Calculated properties

| compound | symmetry | system | functional | remark | result | experimental value |
|---|---|---|---|---|---|---|
| ordered MoIn₀.₅Ga₀.₅O₄ | C2, No. 5 | - | DFT-PBEsol | doubtful | formation energy -1.8 eV/atom | - |
| Ir₂LaB₂N | I4/mmm, No. 139 | Pb on the Ir site (Pb_Ir), 1 out of 10 | r2SCAN+SOC | - | density of states within about 0.4 eV of the Fermi level 0.301 states/eV per atom | - |
| Mg2RhSi | P63/mmc | (10-10) surface, 3.6 Å film | DFT (r2SCAN) | doubtful | density of states within about 0.2 eV of the Fermi level 0.319 states/eV per atom | - |
| AlTi₃C | Cmcm, No. 63 | neutral interstitial Al (Alᵢ), 30-atom supercell | hybrid DFT (HSE06) | - | density of states within about 0.4 eV of the Fermi level 0.441 states/eV per atom | - |
| RhCu4Zn5 | P4/mmm | (101) surface, 5.8 Å film | DFT (r2SCAN) | - | work function 4.2 eV | - |
| InHf₆N | R-3, No. 148 | - | DFT-PBEsol | - | density of states within about 0.2 eV of the Fermi level 0.835 states/eV per atom; shear modulus (Hill average) 56.66 GPa; Young's modulus (Hill average) 148.6 GPa; elastic constant C11 206.5 GPa; elastic constant C12 91.41 GPa; elastic constant C13 87.32 GPa | - |
| Sn₃HfS₆Se₂ | Pm, No. 6 | neutral Sn-site vacancy (V_Sn) (next to 6 S), 24-atom supercell | r2SCAN+rVV10 | - | calculated widest gap near the Fermi level 0.572 eV; calculated gap between filled and empty levels 0.572 eV | - |
| monoclinic cesium tin chloride(001) surface | - | d_slab = 7.7 Å | hybrid DFT (HSE06) | - | calculated smallest direct gap 3.698 eV | CsSnCl3 (P21/c): optical gap = 3.33 eV (at room temperature, by UV-visible absorption spectroscopy, on a powder) |
| Ni₃Pt₄TiSi₈ | Pm, No. 6 | neutral Ni-on-Pt antisite defect (Ni_Pt) (site 2 of 4), 32-atom supercell | hybrid DFT (HSE06) | - | density of states within about 0.4 eV of the Fermi level 0.292 states/eV per atom | - |
| CaAlSiO4F | C2/c | - | HSE06+BSE | - | refractive index at 589 nm with excitons 1.746 | - |
| WRhPt | Imm2 | (100) surface, 5.5 Å film | hybrid DFT (HSE06) | doubtful: it includes the strain energy of another functional's geometry | surface energy 2.6 J/m2 | - |
| δ-hafnium nitride | - | Sb on the Hf site (Sb_Hf), 1 out of 27 | hybrid DFT (HSE06) | - | substitution energy 7.7 eV | - |
| MnSc₂Mg₂S₆ | - | thin film exposing the (110) face, film thickness ~10 Å, plane indexed on the ordered lattice, Se replacing the outermost S atoms | DFT (r2SCAN) | - | largest spin moment on one atom 4.399 μB | - |
| ordered LaAgSi₀.₅Sn₀.₅ | P3m1, No. 156 | - | DFT-PBEsol | - | volume 24 Å³/atom | - |
| GaAlTiCd | Pmm2, No. 25 | - | DFT (r2SCAN) | - | density of states within about 0.4 eV of the Fermi level 0.345 states/eV per atom | - |
| AuLiBr₂ | R-3m, No. 166 | - | DFT-PBEsol | - | calculated band gap 2.4 eV | - |
| Pb₄SeS₂ | C2/m, No. 12 | - | hybrid DFT (HSE06) | - | formation energy -0.3 eV/atom | - |
| ScKSeS | C2/m, No. 12 | - | MACE-MPA-0 (machine-learned potential) | - | bulk modulus 42 GPa | - |
| ordered SnS₀.₇₅Se₀.₅Te₀.₇₅ | P3m1, No. 156 | neutral Sn-site vacancy (V_Sn) (site 2 of 4), 36-atom cell, chemical potentials of the pure elements | DFT (LDA) | doubtful: it includes the strain energy of another functional's geometry | formation energy 1.1 eV | - |
| ordered In₀.₂₅Al₀.₇₅Sb₀.₂₅As₀.₇₅ | P1, No. 1 | - | r2SCAN+SOC | doubtful: it includes the strain energy of another functional's geometry | energy of mixing from InAl3Sb4 and InAl3As4 in the Cm structure 22.56 meV/atom | - |
| AgPd₃Hf₂ | P4mm, No. 99 | neutral Hf-on-Pd antisite defect (Hf_Pd) (next to 1 Ag, 5 Hf and 4 Pd), 24-atom supercell | DFT (LDA) | - | density of states within about 0.4 eV of the Fermi level 0.543 states/eV per atom | - |
| rhombohedral perovskite CuLaO₃ | - | Hf on the Cu site (Hf_Cu), 1 out of 8 | r2SCAN+SOC | doubtful: it includes the strain energy of another functional's geometry | substitution energy -8.2 eV | - |
| Al₂GaAs₃ | Pmn2₁, No. 31 | - | PET-OMAD-S (machine-learned potential) | without LO-TO splitting | highest zone-center phonon frequency 365 cm-1 | - |
| CrHgF₆ | R-3, No. 148 | - | DFT (r2SCAN) | - | lattice constant a 5.125 Å; lattice constant c 14.26 Å | a = 5.128, c = 14.265 Å |